Calculated properties

With DFT (PBEsol), we obtain for As substituting for Ni in ilmenite NiTiO3 [R-3] (1 in 8) (remark: not the ground state) a calculated widest gap near the Fermi level of 0.787 eV and a calculated gap between filled and empty levels of 0.000 eV.
Calculations on sphalerite zinc telluride with GW (G0W0 from r2SCAN) yield a calculated widest gap near the Fermi level of 2.370 eV and a calculated gap between filled and empty levels of 2.370 eV. Measurements on it find a band gap of 2.25 eV (sphalerite, at Γ).
With r2SCAN+rVV10, we obtain for triclinic NbCuO3 [P-1] a calculated widest gap near the Fermi level of 1.323 eV and a calculated gap between filled and empty levels of 1.323 eV. In the lab, NbCuO3 (C2/m) shows a band gap of 2.0 eV.
Calculations on Al-site Hf in chalcopyrite silver aluminum ditelluride (1 in 10) with HSE06 hybrid DFT yield a calculated widest gap near the Fermi level of 1.223 eV, a calculated gap between filled and empty levels of 0.846 eV, a net spin moment of the cell of 1 μB and a largest spin moment on one atom of 0.572 μB. As measured, undoped AgAlTe2 (I-42d) has a band gap of 2.27 eV (300 K, room-temperature measurement quoted from Tell et al.).
With DD-PBE0, we obtain for Pt substituting for Nb in Sr2AlNbO6 [Fm-3m] (1 in 4) a calculated widest gap near the Fermi level of 2.935 eV, a calculated gap between filled and empty levels of 1.286 eV, a net spin moment of the cell of 1 μB and a largest spin moment on one atom of 0.438 μB.
With r2SCAN meta-GGA, we obtain for Br-site S (next to 3 Pb) in a sheet of Pb2CaBr6 (1 in 18) a calculated widest gap near the Fermi level of 2.851 eV and a calculated gap between filled and empty levels of 0.514 eV.
Calculations on O-site S (site 1 of 3) in monoclinic lanthanum fluoride molybdate [C2/m] (1 in 16) with PBEsol0 yield a calculated widest gap near the Fermi level of 4.675 eV and a calculated gap between filled and empty levels of 4.675 eV.
Calculations on a neutral As vacancy (3-fold site) in trigonal Zn2Au2Ba3As4 [P-3m1] (33-atom cell) with PBEsol0 (remark: doubtful) yield a calculated widest gap near the Fermi level of 0.541 eV and a calculated gap between filled and empty levels of 0.541 eV.
With optB88-vdW, we obtain for Fe substituting for Mg (site 2 of 3) in wadsleyite (Mg2SiO4) [Imma] (1 in 16) (remark: doubtful) a calculated widest gap near the Fermi level of 0.915 eV. Measurements on undoped Mg2SiO4 (forsterite, Pnma) find an optical gap of 7.5 eV (single crystal, onset of absorption, possibly excitonic, band gap may be higher, optical transmission).
With DFT (PBEsol), we obtain for Zn-site Be (site 1 of 2) in beta-zinc diphosphide [P2_1/c] (1 in 8) a calculated widest gap near the Fermi level of 0.673 eV and a calculated gap between filled and empty levels of 0.673 eV. As measured, undoped ZnP2 (beta, monoclinic, P21/c) has a band gap of 1.6 eV (exciton optical spectroscopy).
Calculations on Fr-site Ba (next to 3 Cl and 3 H) in trigonal Fr3HCl2 [P-3m1] (1 in 12) with r2SCAN0 (remark: doubtful: the cell, or its vacuum, may be too small for this result) yield a calculated widest gap near the Fermi level of 3.029 eV and a calculated gap between filled and empty levels of 0.896 eV.
With rev-vdW-DF2, we obtain for Bi-site Si in rhombohedral Bi2CaLi2Na2 [R-3m] (1 in 8) a calculated widest gap near the Fermi level of 0.518 eV and a calculated gap between filled and empty levels of 0.000 eV.
Calculations on hexagonal NaBC [P6_3/mmc] with SOGGA11-X yield a calculated widest gap near the Fermi level of 3.384 eV and a calculated gap between filled and empty levels of 3.384 eV.
Calculations on Re substituting for In (site 2 of 2) in ε-InSe [P-6m2] (1 in 16) with r2SCAN+D3(BJ) yield a calculated widest gap near the Fermi level of 0.338 eV. Measurements on undoped InSe (P-6m2) find a band gap of 1.31 eV (4 K, near-band-edge photoluminescence peak).
With HSE06 hybrid DFT, we obtain for Ag-site Zr in chalcopyrite silver indium disulfide (1 in 10) (remark: doubtful: the moment doesn't fit the electron count, so bands are partly filled on this k-mesh) a calculated widest gap near the Fermi level of 1.351 eV, a calculated gap between filled and empty levels of 0.000 eV, a net spin moment of the cell of 1.75 μB and a largest spin moment on one atom of 0.933 μB. In the lab, undoped AgInS2 (chalcopyrite, I-42d) shows a band gap of 1.9 eV (298 K, low-temperature form).
With HISS, we obtain for Ga-site Fe (site 7 of 7) in orthorhombic Ga7P3As3Sb [Imm2] (1 in 14) (remark: doubtful) a calculated widest gap near the Fermi level of 0.646 eV.
Calculations on wurtzite MgTe [P63mc] with HSE06 hybrid DFT yield a calculated widest gap near the Fermi level of 3.319 eV and a calculated gap between filled and empty levels of 3.319 eV. Measurements on it find a band gap of 3.49 eV (β, wurtzite, direct).
With HSE06 hybrid DFT, we obtain for a neutral O vacancy (next to 2 Si) in orthorhombic ordered Ge0.5Si0.5O2 [P222_1] (24-atom cell) a calculated widest gap near the Fermi level of 5.599 eV and a calculated gap between filled and empty levels of 5.599 eV.
With HSE06 hybrid DFT, we obtain for Ti-site Zr in monoclinic TiK2Br4I2 [C2/m] (1 in 4) a calculated widest gap near the Fermi level of 2.507 eV and a calculated gap between filled and empty levels of 2.507 eV.
Calculations on Mg3Cd2Zn3S8 [Pm] with r2SCAN+D4 yield a calculated widest gap near the Fermi level of 2.407 eV and a calculated gap between filled and empty levels of 2.407 eV.
Calculations on a neutral V vacancy in a sheet of VPO5 (28-atom cell) with HSE12s yield a calculated widest gap near the Fermi level of 1.701 eV, a calculated gap between filled and empty levels of 1.701 eV, a net spin moment of the cell of 1 μB and a largest spin moment on one atom of 0.420 μB.
With HSE12, we obtain for P-site Ge in triclinic MnLiPO5 [P-1] (1 in 4) a calculated widest gap near the Fermi level of 3.061 eV, a calculated gap between filled and empty levels of 3.061 eV, a net spin moment of the cell of 1 μB and a largest spin moment on one atom of 2.650 μB.
Calculations on a neutral K vacancy in tetragonal CaKAs [P4/nmm] (24-atom cell) with DD-r2SCANH yield a calculated widest gap near the Fermi level of 1.592 eV, a calculated gap between filled and empty levels of 0.810 eV, a net spin moment of the cell of 1 μB and a largest spin moment on one atom of 0.304 μB.
With HSE06 hybrid DFT, we obtain for Ge substituting for Sn (6-fold site) in CaSn2O4 [Imma] (1 in 8) a calculated widest gap near the Fermi level of 2.381 eV and a calculated gap between filled and empty levels of 2.381 eV.